Task: estimate the PBEsol result for Tc$_4$W$_3$Zr (space group Im-3m).
Answer: enthalpy of formation -0.1 eV atom⁻¹

Task: estimate the HSE06 result for In$_2$Te$_3$Se$_2$ (space group Cmc2$_1$).
Answer: computed minimum direct band gap 1.58 eV

Q: What does r²SCAN give for S$_3$O$_8$ (space group P1)?
A: The net spin moment is 0.0 μB/atom.

Q: What does HSE06 give for AlSCl (space group Pnma)?
A: The computed minimum direct band gap is 5.03 eV.

Q: What does r²SCAN give for Li15Mg6Cu15Sb4 (space group P-3m1)?
A: The crystal density is 4.42 g cm⁻³, the energy relative to competing phases is 22 meV per atom, the atomisation energy per atom is 2.90 eV atom⁻¹ and the density of states at the Fermi level is 0.23 per eV per atom.

Q: What does HSE06 give for WMo2Te6 (space group P-6m2)?
A: The computed band gap is 1.3 eV.

Q: What does r²SCAN give for ScRu2Si2 (space group Pbcm) (no spin)?
A: The enthalpy of formation is -0.8 eV atom⁻¹.

Task: estimate the r2SCAN+rVV10 result for ScSCl (space group Pmmn).
Answer: electron effective mass for density of states calculations 4.23 m0, electron effective mass in the lightest direction 1.22 m0, heaviest principal electron mass 2.40 m0, CB to CB+1 separation ΔE at the CBM k-point 0.04 eV, m*$_{DOS}$,h 1.74 m0 and lowest hole effective mass in any crystal direction 0.39 m0

Task: estimate the r2SCAN+rVV10 result for HgNa$_2$Se$_2$ (space group Ibam).
Answer: crystal density 5.22 g cm⁻³ and atomisation energy per atom 2.52 eV atom⁻¹

Task: estimate the r2SCAN, from the optical spectrum result for Sr$_3$N (space group P6$_3$/mcm).
Answer: intraband plasma frequency 2.86 eV

Q: What does PBEsol give for petříčekite (CuSe$_2$)?
A: The 300 K nanowire resistivity for a square cross section 8 nm on a side is 35.3 μΩ cm and the density × phonon-limited electrical resistivity at room temperature is 162.8 μΩ cm g/cm³.

Q: What does r2SCAN+rVV10 give for PdNb$_9$ (space group R-3m)?
A: The volume is 18 Å3/atom.

Task: estimate the r²SCAN result for BiHg2F5 (space group Pmc21).
Answer: enthalpy of formation -1.9 eV atom⁻¹

Task: estimate the r²SCAN result for HgNa (space group P4/mmm).
Answer: enthalpy of formation -0.3 eV atom⁻¹
Experimentally, HgNa (Cmcm) has a formation enthalpy of -47.3 kJ/mol (powder, 291 K, calorimetry).

Task: estimate the r2SCAN+rVV10, from the Fermi surface result for Ag$_2$Sr$_2$Te (space group P-3m1).
Answer: mean plasma frequency 3.41 eV

Q: What does r²SCAN give for Sn$_3$Ir$_2$RhLa$_3$ (space group P-62m)?
A: The computed band gap is 0.0 eV.